Li2CaGeO4 (I-42m): theory against experiment

Lattice constant c
- expt.: 6.595 Å (diffraction)
- calculated, GGA-PBEsol: 6.562 Å

Volume
- expt.: 10.89 Å³/atom (diffraction)
- calculated, r2SCAN+rVV10: 10.67 Å³/atom
- calculated, HSE06+D3: 10.38 Å³/atom
- calculated, SevenNet-l3i5 (machine-learned potential): 11.35 Å³/atom
- calculated, MACE-MPA-0 (machine-learned potential): 11.42 Å³/atom
- calculated, GGA-PBE: 11.3 Å³/atom
- calculated, PW91: 11.22 Å³/atom
- calculated, rigid-ion Morse (force field): 11.04 Å³/atom
- calculated, RPBE: 11.79 Å³/atom
- calculated, GGA-PBEsol: 10.76 Å³/atom
- calculated, PBEsol+D3: 10.73 Å³/atom
- calculated, the RPA on the volume (on PBEsol's orbitals): 10.88 Å³/atom
- calculated, HSE06: 10.88 Å³/atom
- calculated, r²SCAN: 10.8 Å³/atom
- calculated, PET-OMat-S (machine-learned potential): 11.3 Å³/atom

Lattice constant a
- expt.: 5.141 Å
- calculated, GGA-PBEsol: 5.126 Å